DFT results

| formula | symmetry | case | functional | remark | result | experiment |
|---|---|---|---|---|---|---|
| Ca3AlO4F | I4/mcm | - | GGA-PBEsol | - | volume 11.9 Å³ per atom | - |
| BaCdO2 (barium cadmium oxide) | No. 62 | - | GGA-PBEsol | doubtful | mean electronic relative permittivity 5.306; long-wavelength refractive index (mean over directions) 2.304 | - |
| Pb4MgS3Se2 | No. 107 | - | r²SCAN | - | volume 26.4 Å³ per atom | - |
| Si7C | No. 25 | under uniaxial strain of +1.2% in the [010] direction | PET-MAD-S 1.6 (machine-learned potential) | - | volume 17.3 Å³ per atom | - |
| 2H-silicon carbide | - | under uniaxial strain of +2.4% in the [1-100] direction | PBEsol on HSE06 bands + spin-orbit coupling | - | electron mobility at 300 K (mean over directions) 1615 cm²/(V s); electron mobility at 300 K (along the stress) 1304 cm²/(V s); electron mobility at 300 K (across the stress, on average) 1770 cm²/(V s); hole mobility at 300 K (mean over directions) 312.9 cm²/(V s); hole mobility at 300 K (along the stress) 103.2 cm²/(V s); hole mobility at 300 K (across the stress, on average) 417.6 cm²/(V s) | SiC (6H, P63mc): electron mobility = 400 cm²/(V s) (298 K, Hall mobility, n-type, donor concentration 1e16 cm-3); unstrained SiC (phase not stated): hole mobility = 40 cm²/(V s) (300 K, drift mobility, highest value obtained) |
| Na2HfBr6 (sodium hafnium bromide) | No. 12 | - | PET-MAD-S 1.6 (machine-learned potential) | - | volume 31.3 Å³ per atom | - |
| Ba2AuO2I | No. 166 | - | PET-OMAD-S (machine-learned potential) | - | bulk modulus 39 GPa | - |
| FeNi2Te3 (iron nickel telluride) | No. 167 | - | PBEsol+DMFT | - | largest lasting moment of a d shell in the paramagnet 1.937 μB; largest instantaneous moment of a d shell 2.382 μB; mass enhancement of the quasiparticles 2.882 | - |
| NbRu2Al intermetallic | No. 225 | - | optB88-vdW | - | lowest optical phonon at the zone centre (negative if imaginary) 190.0 cm⁻¹ | - |
| AgPN2 | I-42d | - | GGA-PBEsol | doubtful: two programs disagree under PBEsol | energy of formation -0.14 eV per atom | - |
| LiCdSeI | No. 160 | - | evGW0@r²SCAN | - | calculated smallest direct gap 2.856 eV | - |
| In2Sb2Te3SSe2 | No. 6 | - | PET-OMat-S+D3(BJ) (machine-learned potential) | - | highest zone-centre vibration of the computed cell 245.8 cm⁻¹ | - |
| BaHgO2 (barium mercury oxide) | No. 194 | - | PET-OMAD-S (machine-learned potential) | - | volume 23.5 Å³ per atom | BaHgO2 (P6322): volume = 20.59 Å³/atom (diffraction) |
| tetragonal YC2 | I4/mmm | - | GGA-PBEsol | - | density of states within about 0.2 eV of the Fermi level 0.254 states/eV per atom; mean Fermi velocity 9.487 10⁵ m/s | - |
| Pt2SiGe2 | Cm | - | r²SCAN | - | energy of formation -0.25 eV per atom | - |
| Au3InSb2 (gold indium antimonide) | No. 139 | [100], [001] shear strain component = +1.8% | r²SCAN+D4 | - | density of states within about 0.2 eV of the Fermi level 0.390 states/eV per atom | - |
| YScN2 (yttrium scandium nitride) | No. 65 | - | MS0 | - | mean electron mass 0.22 electron masses | - |
| RbAuS2 (rubidium gold sulfide) | No. 127 | - | GGA-PBEsol | - | static permittivity 9.1 | - |
| ZrTa | P4/nmm | - | EAM (force field) | - | bulk modulus 150 GPa | - |
| BaZrAsPO8 | No. 8 | - | HSE06 | - | calculated smallest direct gap 5.974 eV | - |
| Mg5STe4 | Imm2 | - | LDA | - | hole mass (harmonic mean over directions) 0.575 m_e | - |
| BeMg4Se5 | I-4 | - | MACE-MPA-0 (machine-learned potential) | - | energy of formation -1.14 eV per atom | - |
| Mg3Te2Cl2 | No. 199 | - | GGA-PBEsol | without LO-TO splitting | top optical phonon 333 cm⁻¹ | - |
| Mg3ZnTe4 (magnesium zinc telluride) | No. 121 | - | r²SCAN+rVV10 | - | energy of formation -0.89 eV per atom | - |
| VIrGe (vanadium iridium germanide) | No. 216 | - | GGA-PBEsol | doubtful: the gap is so narrow that the bands may be inverted | mean electron mass 0.36 electron masses | - |
| LaY5Mo2O12 (lanthanum yttrium molybdenum oxide) | No. 1 | - | r²SCAN | doubtful | mean electron mass 1.72 electron masses | - |
| MgLa2 intermetallic | No. 63 | - | optB86b-vdW | - | density of states within about 0.2 eV of the Fermi level 1.103 states/eV per atom | - |
| La4Se3SAt4 | No. 8 | - | HSE06+D3(BJ) | - | mean electron mass 1.07 electron masses | - |
| ZrCu2Ga intermetallic | No. 123 | - | TPSS | - | calculated band gap 0.00 eV | - |
| GeSiC2 | No. 115 | -1.2% (001) biaxial strain | PBE0 | - | calculated smallest direct gap 3.550 eV | - |
| copper iodide (CuI) | No. 67 | - | rVV10 | - | volume 30.8 Å³ per atom | CuI (F-43m): volume = 27.74 Å³/atom (diffraction) |
| Cs2Sb2STe3 | P1 | - | AK13 | doubtful | mean electron mass 1.01 electron masses | - |